Simulation summary

Within DFT (r2SCAN), GaLa$_{2}$Y (P4/mmm, no. 123) is found to have a net magnetic moment of 0.0 μB per atom.

Within DFT (r2SCAN), Ba$_{4}$In$_{2}$LaO$_{10}$Sn (P4/mmm, no. 123) is found to have a density of 6.59 g/cm³, an energy above competing phases of 58 meV/atom, a cohesive energy of 5.23 eV/atom and a states at Fermi level of 0.08 per eV per atom.

BiCaIMg (P$\bar{3}$m1, no. 164) (gap: HSE06, wavelength: 589, thickness: 500) was studied in r2SCAN+rVV10 with independent particles and HSE06's gap, where absorption reaches 1 per μm (remark: by direct transitions alone, 0.36 eV above the indirect gap), where its photon energy at which absorption reaches 1 per μm equals 2.27 eV.

Within DFT (r2SCAN), Ac6AsS5 (P4/mmm) is found to have a bulk modulus of 75 GPa.

Within DFT (r2SCAN), B$_{2}$CaNiRu (I$\bar{4}$m2, no. 119) is found to have a density of 5.36 g/cm³, an energy above competing phases of -38 meV/atom, a cohesive energy of 5.54 eV/atom and a states at Fermi level of 0.14 per eV per atom.

Within DFT (r2SCAN), the (10-11) surface of AlZr3N2 (P63/mmc) is found to have a surface energy of 1.8 J/m².

AlRe$_{3}$Ta$_{7}$Ti$_{4}$W (Fm$\bar{3}$m, no. 225) was studied in DFT (PBEsol), where its formation energy equals -0.1 eV per atom.

BCuSe$_{2}$ (C222, no. 21) was studied in r2SCAN+rVV10, where its volume equals 17 Å³ per atom.

Within DFT (r2SCAN), a (010)-oriented Cu3Ti-type Cu$_{3}$Sn surface is found to have a surface energy of 1.0 J/m².

BBiO$_{3}$ (P2$_{1}$/c, no. 14) was studied in DFT (r2SCAN), where its hole self-trapping energy equals 0.06 eV and its depth of the self-trapped hole's level equals 0.73 eV.

Within DFT (r2SCAN), a (111)-oriented H-BLaO$_{3}$ surface is found to have a surface energy of 0.9 J/m².

Within hybrid DFT (HSE06), KLaVO4 (P4/nmm) is found to have a calculated least direct gap of 3.12 eV.

Ge$_{2}$S$_{6}$Si (Ibam, no. 72) was studied in hybrid DFT (HSE06), where its volume equals 24 Å³ per atom.

ordered Mg$_{0.25}$Zn$_{0.75}$O (Cmcm, no. 63) was studied in DFT (r2SCAN), where its shear modulus equals 35 GPa and its Young's modulus equals 97 GPa.

Within DFT (r2SCAN), V2O3 (P2/c) is found to have a density of 4.92 g/cm³, an energy above competing phases of 79 meV/atom and a cohesive energy of 6.15 eV/atom. As measured, V2O3 (R-3c) has a cohesive energy of 6.21 eV per atom (heats of formation). As measured, V2O3 (corundum, R-3c) has a density of 4.843 g/cm³.

Within r2SCANh, Ag$_{47}$S$_{24}$Tl (Amm2, no. 38) is found to have a volume of 21 Å³ per atom.

CdMgSe$_{5}$Zn$_{3}$ (R3m, no. 160) was studied in the study of doping limits (r2SCAN+rVV10, against HSE06's band edges), where its n-type doping limit below the conduction-band bottom equals -0.16 eV.

Within DFT (r2SCAN), CsLuO$_{2}$ (P6$_{3}$/mmc, no. 194) is found to have a density of 7.96 g/cm³, an energy above competing phases of -4 meV/atom and a cohesive energy of 5.51 eV/atom. In the lab, CsLuO2 (phase not stated) shows a density of 7.8 g/cm³.

Within r2SCAN+rVV10, a (11$\bar{1}$)-oriented O$_{4}$SbSc surface (P2/c, no. 13) is found to have a semilocal ionisation energy of 7.90 eV and a semilocal electron affinity of 4.22 eV.

2H delafossite CrCuO$_{2}$ was studied in r2SCAN+U, where its formation energy equals -1.8 eV per atom. Measurements on CrCuO2 (delafossite 3R, R-3m) find a formation enthalpy of -1.738 eV/atom (powder, 298 K, third-law analysis of literature emf data with measured heat capacity).

Within DFT (r2SCAN), Mo$_{36}$N$_{19}$ (Cm, no. 8) is found to have a bulk modulus of 316 GPa.

BiAs3O6 (P212121) was studied in r2SCAN+rVV10, where its density equals 5.66 g/cm³, its energy above competing phases equals 52 meV/atom and its cohesive energy equals 4.18 eV/atom.

Al$_{2}$O$_{5}$Ti (Cc, no. 9) was studied in DFT (r2SCAN), where its density equals 4.05 g/cm³, its energy above competing phases equals 22 meV/atom and its cohesive energy equals 6.55 eV/atom. When Al2O5Ti (orthorhombic, Cmcm) is measured, the density is 3.67 g/cm³ (298 K).

a (100)-oriented Ni$_{3}$O$_{4}$Zn surface (I4/mmm, no. 139) (slab: large) was studied in the study of adsorption in HSE06+D4 (starting from r2SCAN's structures), where its adsorption energy of OH by HSE06+D4 equals 1.84 eV.

Within r2SCAN+U, CuO$_{40}$Ti$_{16}$V$_{7}$ (P$\bar{1}$, no. 2) is found to have a shear modulus of 82 GPa and a Young's modulus of 214 GPa.

cubic F$_{3}$MgRb was studied in DFT (r2SCAN), where its density equals 4.14 g/cm³, its energy above competing phases equals -17 meV/atom and its cohesive energy equals 4.56 eV/atom.

O$_{5}$TeTi (P2$_{1}$/c, no. 14) was studied in DFT (r2SCAN), where its formation energy equals -1.9 eV per atom.

a (310)-oriented tetragonal S$_{2}$Si surface (I$\bar{4}$2d, no. 122) was studied in r2SCAN+rVV10, where its surface energy equals 0.8 J/m².

Within DFT (r2SCAN), Ge$_{3}$RuSr (I4mm, no. 107) is found to have a bulk modulus of 86 GPa.

Within r2SCAN+rVV10, Hg$_{2}$P$_{10}$Sn$_{5}$Zn$_{3}$ (Fdd2, no. 43) is found to have a formation energy of -0.2 eV per atom.

The (20-1) surface of Ga2Al5IrO12 (P-1) was studied in DFT (r2SCAN), where its surface energy equals 1.2 J/m².

Within DFT (r2SCAN), ordered Hf$_{0.25}$Ti$_{0.75}$O$_{2}$ (P2$_{1}$, no. 4) is found to have a net magnetic moment of 0.0 μB per atom.